DFT results

r2SCAN+D4 gives BaCuTeF (P4/nmm) a formation energy from the elements of -2.14 eV/atom. LAK predicts that FeB-type TiSi (Pnma) has a formation energy from the elements of -0.72 eV/atom. In experiments on TiSi (Pnma), the formation enthalpy is -143 kJ/mol (mass spectrometry). PBE+D3 gives erlichmanite (OsS2) a formation energy from the elements of -0.50 eV/atom. In the lab, it shows a formation enthalpy of -35.3 kcal/mol (298 K). optB86b-vdW predicts that 3R-AgInO2 has a formation energy from the elements of -1.15 eV/atom. MS2 predicts that zircon-type ZrSiO4 has a formation energy from the elements of -3.23 eV/atom. In experiments on it, the formation enthalpy is -2033.4 kJ/mol (zircon). r2SCAN gives α-Ta5Si3 (I4/mcm) a formation energy from the elements of -0.66 eV/atom. In the lab, it shows a formation enthalpy of -335 kJ/mol, or -0.434 eV/atom (298 K). BLYP gives CsCl-type PdAl a formation energy from the elements of -0.83 eV/atom. Experimentally, PdAl (phase not stated) has a formation enthalpy of -39 kcal/mol (298 K). rVV10 gives SrMgSnSe4 (Fdd2) a formation energy from the elements of -1.09 eV/atom. PBE0 predicts that trigonal Pd3P2S8 (P-3m1) has a formation energy from the elements of -0.46 eV/atom. HSE06 predicts that orthorhombic Bi2I4O13 (P212121) has a formation energy from the elements of -0.47 eV/atom. vdW-DF-cx gives GaSb a formation energy from the elements of -0.11 eV/atom. As measured, it has a formation enthalpy of -41.8 kJ/mol (298 K). PBE predicts that monoclinic B4C (Cm) has a formation energy from the elements of -0.10 eV/atom. In experiments on B4C (R-3m), the formation enthalpy is -71.1 kJ/mol (298.15 K).